How well do first-principles methods describe Ni(IO3)2·2H2O (Pbca)?

Néel temperature. Calculations give 2.6 K with r2SCAN+rVV10. Experiment gives 3.08 K (β, nuclear magnetic resonance), 3.077 K (β, susceptibility at 60 kHz) and 3.04 K (β).

Volume. Calculations give 11.77 Å³/atom with r2SCAN+rVV10. In the lab it is 12.27 Å³/atom (diffraction) and 12.26 Å³/atom (diffraction).

Formation energy. Calculations give -0.78 eV/atom with r2SCAN+rVV10. Experiment gives -263.9 kcal/mol for Ni(IO3)2(H2O)2, or -0.7629 eV/atom (formation enthalpy, β, 298 K).

Density. Calculations give 4.18 g/cm³ with r2SCAN+rVV10. In the lab it is 4.01 g/cm³ (β, 298 K, pycnometry in toluene).